LiInS$_2$, (11$\bar{2}$0)-oriented film, ~8 Å thick, indexed on the ordered crystal's axes, outermost S replaced by Te; r²SCAN; theoretical E$_g$^dir 2.325 eV
PdAl, (001)-oriented film, ~7 Å thick; GGA-PBE; electron work function 4.4 eV
PbSiGe$_2$ (R3m), (11$\bar{2}$0) slab, 10.4 Å thick layer; DFT-LDA; N(E) within ~0.2 eV of E$_F$ 0.269 states/eV per atom
GeSi$_3$ (Cm); r²SCAN; mean atomic volume 21 A^3/atom
LiLa$_2$FeO$_6$ (R$\bar{3}$), Co$_{Fe}$ defect, 1 out of 4; r²SCAN; a-axis length 5.444 Å; c-axis length 13.08 Å; ⟨d⟩ from the doped site to its 6 NNs 1.842 Å; relative change in volume per atom -0.226 %
MnP-type PdSi, (010) slab, 6.9 Å thick layer; MACE-MPA-0 (machine-learned potential); surface energy 1.4 J/m2
Pb2SSe (C2/m), (010) surface, 4.2 Å film; DFT-LDA; theoretical E$_g$^dir 1.599 eV; vs measured: bulk PbS0.5Se0.5 (alloy, Fm-3m): band gap = 0.33 eV (300 K)
Ti$_4$InC$_2$Sb (P$\bar{6}$m2), V$_{Ti}^{0}$ defect (site 2 of 2), 32-atom host supercell; GGA-PBE; avg. 1NN radial relaxation around the defect (+ outward, − inward) 0.090 Å; largest displacement magnitude among host-lattice atoms 0.096 Å
InGaSe$_2$ (R3m), I$_{Se}$ defect (next to 3 Ga), biaxially strained by +2% in the ordered crystal's own (0001) plane, 1 out of 14; SevenNet-0+D3(BJ) (machine-learned potential); substitution energy E$_{sub}$ -0.1 eV
chalcopyrite ZnSiP$_2$, (110) slab, 3.8 Å thick layer; HSE06@PBE; valence band maximum below the vacuum level 6.3 eV
MnCuIn$_4$ (I422); GGA-PBE (remark: not the ground state); N(E) within ~0.4 eV of E$_F$ 0.594 states/eV per atom; spin polarisation near the Fermi level -22.62 %; highest spin magnetic moment among all atomic sites 2.836 μ_B
HfSnO$_4$ (Cmmm), (010) slab, 3.4 Å thick layer; DFT-LDA (remark: doubtful: it includes the strain energy of another functional's geometry); surface energy 2.3 J/m2